DFT results

| formula | space group | system | theory | remark | result | measured |
|---|---|---|---|---|---|---|
| WCu5 | P-62m, no. 189 | - | r2SCAN | - | volume 12 Å³/atom | - |
| CaGe2O5 | P-1, no. 2 | +3% equibiaxial strain in (010) | HSE06 | - | longest distance from Ca to its first shell of neighbours 3.208 Å; strain normal to the (010) plane -1.568 % | - |
| Fe2Pt3Co7 | C2/m, no. 12 | - | r2SCAN | - | density 12.42 g/cm³; mean distance to the nearest neighbour 2.562 Å; lattice constant a 9.034 Å; lattice constant b 5.171 Å; lattice constant c 6.351 Å; β of the conventional cell 90.76 ° | - |
| Ta2MoCrN4 | P-6m2 | - | r2SCAN | - | density of states within about 0.2 eV of the Fermi level 0.437 states/eV per atom | - |
| Mg4GaSn5 | P4/mmm, no. 123 | - | optB88-vdW | doubtful: it includes the strain energy of another functional's geometry | energy of formation -0.1 eV/atom | - |
| Ge3Sn8C | P3m1 | +3% biaxial strain in the (0001) plane, other dimensions held | rMS-RPBEl | - | calculated band gap 0.0 eV | - |
| CuAs2O6 | P-1 | on the lattice of CuV2O6 | PBEsol | - | mean distance to the nearest neighbour 1.761 Å; mean distance from the As site to its 5 nearest neighbours 1.828 Å | - |
| BaCdO2 | P4/mmm, no. 123 | - | HSE06 | - | shear modulus (Hill average) 45.01 GPa; Young's modulus (Hill average) 116.2 GPa; elastic constant C11 142.5 GPa; elastic constant C12 69.82 GPa; elastic constant C13 59.84 GPa; elastic constant C33 172.7 GPa | - |
| MnNi3 | P63/mmc, no. 194 | - | r²SCAN+SOC | - | density of states within about 0.2 eV of the Fermi level 0.719 states/eV per atom; largest spin moment on one atom 3.563 μB; largest orbital moment on one atom, in size 0.035 μB | MnNi3 (Pm-3m): ordered moment 3.2 μB (for Mn, ordered alloy) |
| CoPtNi6Si8 | Pm, no. 6 | - | PET-OMat-S (machine-learned potential) | - | bulk modulus 170 GPa | - |
| HfMn2As2 | I4/mmm | - | RPA@r²SCAN | - | energy of formation -0.3 eV/atom | - |
| Rb3SbF6 | R3, no. 146 | -1% equibiaxial strain in (0001) | r2SCAN | - | energy relative to the unstrained cell 1.083 meV/atom; mean in-plane stress, positive in tension -0.632 GPa | - |
| Hf5Al | P-62m, no. 189 | using the Ti5Al cell parameters | OFR2 | - | density of states within about 0.2 eV of the Fermi level 0.558 states/eV per atom | - |
| La2S2HF | Pmmn, no. 59 | - | PBEsol | - | volume 18 Å³/atom | - |
| HfZrPt2Pd4 | P4/mmm | - | r2SCAN | - | lattice constant a 5.626 Å; lattice constant c 4.037 Å; density 14.11 g/cm³; mean distance to the nearest neighbour 2.807 Å; shortest distance from Pt to its first shell of neighbours 2.813 Å; longest distance from Pt to its first shell of neighbours 2.834 Å | - |
| RhZn13 | C2/m, no. 12 | - | MACE-MPA-0 (machine-learned potential) | - | energy of formation -0.1 eV/atom | - |
| Hf3TaN | Pm-3m | - | PBEsol | - | density of states within about 0.2 eV of the Fermi level 0.547 states/eV per atom; shear modulus (Hill average) 105.4 GPa; Young's modulus (Hill average) 265.3 GPa; elastic constant C11 303.5 GPa; elastic constant C12 122.8 GPa; elastic constant C44 116.8 GPa | - |
| Cd3Mg2Se5 | Imm2 | - | PBEsol | - | shear modulus (Hill average) 15.18 GPa; Young's modulus (Hill average) 41.38 GPa; Poisson's ratio (Hill average) 0.363; longitudinal speed of sound in a polycrystal 3.858 km/s; transverse speed of sound in a polycrystal 1.790 km/s | - |
| AgGaSO | P1, no. 1 | P1 atomic arrangement with 55% mixed pairs | B1WC | doubtful: a label or description may not fit the structure that was computed | calculated band gap 1.7 eV | - |
| ZrAu6Al | P4/mmm, no. 123 | - | r2SCAN | - | energy of formation -0.2 eV/atom | - |
| Ti3ZrO | Pm-3m, no. 221 | - | MACE-MPA-0 (machine-learned potential) | - | bulk modulus 131 GPa | - |
| Sc2Se3 | Fddd | +2% biaxial strain in the (001) plane, other dimensions held | HSEsol | - | calculated smallest direct gap 1.502 eV | unstrained Sc2Se3 (Fddd): band gap 2.13 eV |
| Rb2MgHgF6 | Fm-3m | - | HSE06 | - | energy of formation -2.7 eV/atom | - |
| LaBr3 (lanthanum tribromide) | R-3, no. 148 | using the YBr3 cell parameters | HSE06+D3 | - | mean distance to the nearest neighbour 2.909 Å; mean distance from the La site to its 6 nearest neighbours 2.912 Å | - |
| NdS2 (neodymium disulfide) | P21/c, no. 14 | - | HSE06 | - | net moment 1.0 μB/atom | - |
| LaRhIn4Si2 | P4/mmm, no. 123 | - | PET-MAD-S 1.6 (machine-learned potential) | - | bulk modulus 83 GPa | - |
| NaCl (common salt) | R3m, no. 160 | +1.5% equibiaxial strain in (11-20) | HSE06 | - | calculated smallest direct gap 6.232 eV | unstrained NaCl (NaCl type, Fm-3m): band gap 8.5 eV |
| Ni8GaGe2 | Immm | - | r2SCAN | - | bulk modulus 190 GPa | - |
| NaIBr6 | P-1, no. 2 | - | HSE06 | - | calculated band gap 2.3 eV | - |
| VW | Pm-3m, no. 221 | - | PBEsol | - | energy of formation -0.1 eV/atom | - |
| zinc-blende cadmium monosulfide | - | +3% [110] uniaxial strain | HSE06 | - | calculated band gap 2.0 eV | unstrained CdS (sphalerite, F-43m): band gap 2.42 eV (298 K) |
| S (elemental sulfur) | Cmcm, no. 63 | - | rev-vdW-DF2 | - | volume 24 Å³/atom | S (Fddd): volume 25.52 Å³/atom (diffraction) |